Calculated properties

* Y2N (R-3m, No. 166): r²SCAN formation enthalpy -1.23 eV/atom
* Y3Si5/InP(001) stack: r²SCAN specific interface energy γ_i -0.0783 J m⁻²
* orthorhombic perovskite GdGaO3(001) on a monoclinic LaTaO4(100) substrate, fit 2: r2SCAN+rVV10 work of separation 1.68 J m⁻², minimum atom–atom distance between film and substrate 2.27 Å, interface dipole Δ 0.738 eV
* Im-3m Mo(110) on R3m InGaZnO4(11-20): r2SCAN+rVV10 with HSE06 band edges (remark: this method failed a lab check: a barrier's change between two metals on one substrate) electron barrier height -0.123 eV, hole barrier height 3.11 eV
* chalcopyrite-type ZnSnSb2(110)/orthorhombic YF3(010) heterojunction: r2SCAN+rVV10 with HSE06 band edges valence band discontinuity ΔE_v (positive if higher in the film) 6.18 eV, conduction band discontinuity ΔE_c (positive if higher in the film) -3.77 eV
* monoclinic NdSe2(100) on a cubic Ge(100) substrate: r2SCAN+rVV10 minimum atom–atom distance between film and substrate 2.67 Å, interface dipole Δ 0.00870 eV
* single-layer arsenene on a Hf(0001) electrode: r2SCAN+rVV10 (remark: the sheet didn't stay whole) rigid work of separation 3.41 J m⁻², interfacial separation d_int 2.25 Å, contact work function 4.61 eV, VL shift on addition of the two-dimensional layer -0.0633 eV
* Fm-3m CaO(100) on Pm-3m SrTiO3(100): r2SCAN+rVV10 with HSE06 band edges valence band discontinuity ΔE_v (positive if higher in the film) -0.730 eV, conduction band discontinuity ΔE_c (positive if higher in the film) 1.25 eV
* I-42d AgAlS2(101) on Pbam PbZrO3(001): r2SCAN+rVV10 work of separation 1.45 J m⁻², minimum atom–atom distance between film and substrate 1.76 Å, interface dipole Δ 2.27 eV
* tetragonal Ba2HfS4(001)/monoclinic HfZrO4(001) [ferroelectric hafnia (100)] heterojunction: r2SCAN+rVV10 with HSE06 band edges valence band discontinuity ΔE_v (positive if higher in the film) 2.09 eV, conduction band discontinuity ΔE_c (positive if higher in the film) -2.00 eV
* LiNb2O5 (Cmcm): HSE06 calculated band gap 0.00 eV
* tetragonal MnIr(110) on an orthorhombic Sb2S3(100) substrate: r2SCAN+rVV10 minimum atom–atom distance between film and substrate 2.23 Å, interface dipole Δ -0.549 eV
* β-Ta2N(11-2-1) on a cubic GaSb(110) substrate: r2SCAN+rVV10 minimum atom–atom distance between film and substrate 2.64 Å, interface dipole Δ -0.0387 eV
* cubic Pd16S7(110) on a cubic Nb3Sn(110) substrate: r2SCAN+rVV10 work of separation 4.65 J m⁻², minimum atom–atom distance between film and substrate 2.38 Å, contact potential difference Φ(film) − Φ(substrate) 1.51 eV
* hexagonal C(0001) on a cubic HfO2(111) substrate: r2SCAN+rVV10 (remark: this method failed a lab check: work of separation) work of separation 0.395 J m⁻²
* I4/mmm In(101) on P4/nmm LaSF(101), fit 3: r2SCAN+rVV10 with HSE06 band edges (remark: this method failed a lab check: a barrier's change between two metals on one substrate) electron barrier height -0.0132 eV, hole barrier height 2.37 eV
* β-Al0.75Ga1.25O3/β-AlIn0.25Ga0.75O3 on β-Al0.75Ga1.25O3(001): a dielectric-dependent hybrid + SOC conduction band discontinuity ΔE_c (positive if higher in the second layer) -0.171 eV, calculated band gap of the first layer 5.94 eV, calculated band gap of the second layer 5.82 eV
* P42/mnm NiF2(110) on F-43m CdTe(110): r2SCAN+rVV10 with HSE06 band edges valence band discontinuity ΔE_v (positive if higher in the film) -2.78 eV, conduction band discontinuity ΔE_c (positive if higher in the film) 1.91 eV
* cubic Li2S(111)/cubic K2O(111) heterojunction: r2SCAN+rVV10 with HSE06 band edges valence band discontinuity ΔE_v (positive if higher in the film) -1.11 eV, conduction band discontinuity ΔE_c (positive if higher in the film) -0.00147 eV
* Fm-3m Pd(100) on P-3m1 SnSe2(0001): r2SCAN+rVV10 (remark: this method failed a lab check: work of separation) work of separation 2.15 J m⁻²
* Zr3Sb (I-4, No. 82): revTPSS net spin moment 0.00 μ_B/atom
* hexagonal Zr(0001) on a thortveitite-type In2Si2O7(110) substrate: r2SCAN+rVV10 minimum atom–atom distance between film and substrate 2.17 Å, interface dipole Δ 0.431 eV
* face-centered cubic Pt(111) on a hexagonal BeO(0001)B substrate, fit 3: r2SCAN+rVV10 (remark: this method failed a lab check: work of separation) work of separation 1.50 J m⁻²
* Si1−xSnx (x = 0.125)/Si interface, pseudomorphic on Si0.875Sn0.125(110): HSE06 + SOC conduction band discontinuity ΔE_c (positive if higher in the second layer) -0.0889 eV, valence band discontinuity ΔE_v (positive if higher in the first layer) 0.186 eV, calculated band gap of the first layer 0.839 eV, calculated band gap of the second layer 0.936 eV
* hexagonal Zr5Al3C(10-11) on a SiC(110) (F-43m) substrate: r2SCAN+rVV10 (remark: this method failed a lab check: work of separation) work of separation 3.42 J m⁻²
* Cu4Al (P213, No. 198): r²SCAN compression modulus 146 GPa
* Fm-3m Al(111) on P-3m1 CaMg2Bi2(0001): r2SCAN+rVV10 (remark: this method failed a lab check: work of separation) work of separation 0.913 J m⁻²
* cubic LaSe(100) on a chalcopyrite MgGeAs2(110) substrate, fit 2: r2SCAN+rVV10 (remark: this method failed a lab check: work of separation) work of separation 1.37 J m⁻²
* NaCl-type HoAs(100) deposited on cubic CaS(100): r2SCAN+rVV10 with HSE06 band edges (remark: this method failed a lab check: a barrier's change between two metals on one substrate; 4f levels left out) electron barrier height 1.03 eV, hole barrier height 2.36 eV
* face-centered cubic Pb(111) on a CuAu-I-type MnPt(110) substrate: r2SCAN+rVV10 work of separation 2.06 J m⁻², minimum atom–atom distance between film and substrate 2.87 Å, contact potential difference Φ(film) − Φ(substrate) -0.949 eV
* TlInS2 (R-3m, No. 166): HSE06 calculated lowest direct bandgap 1.87 eV, calculated band gap with SOC 1.21 eV; vs experiment: TlInS2 (layered, C2/c): smallest direct gap = 2.58 eV (10 K, absorption and reflection spectroscopy), band gap = 2.28 eV (fundamental absorption edge)
* tetragonal HfH2(112) on a zircon-type HfSiO4(110) substrate, fit 2: r2SCAN+rVV10 (remark: this method failed a lab check: work of separation) work of separation 1.39 J m⁻²